Simulation summary

Compound  Symmetry  Case  Functional  Volume per atom [Å3/atom]  measured
C6F4I2  P21/c  -  PET-MAD-S 1.6+D3(BJ) (machine-learned potential)  17.8  volume = 17.39 Å³/atom (180 K, diffraction)
tetragonal Hf3MoC4  I4/mmm  -  PET-MAD-S 1.6 (machine-learned potential)  11.8  -
Pd5PbP  P4/mmm  -  DFT (r2SCAN)  16.2  -
Pb3SnS4  C2/c  -  N12  25.8  -
Pd4Ag5  C2/m  -  PET-MAD-S 1.6 (machine-learned potential)  16.2  -
Fe2SnSi  P4/mmm  -  MS-B86bl  12.5  -
tetragonal Ca2HfO4  I4/mmm  -  hybrid DFT (HSE06)  14.2  -
tetragonal Os4Pt5  I4/mmm  -  PET-OMat-S (machine-learned potential)  15.1  -
cubic HfTa3  Fm-3m  -  hybrid DFT (HSE06)  19.0  -
SiC  P3m1  -2% uniaxial strain along [1-100]  DFT (r2SCAN)  10.2  unstrained SiC (51-layer polytype, R3m): volume = 10.34 Å³/atom (diffraction)
orthorhombic SnSi4C3Ge2  Imm2  -0.5% biaxial strain in the (100) plane  r²SCAN+rVV10  15.9  -
hexagonal Pu2Co  P-62m  -  DFT (PBEsol)  19.3  -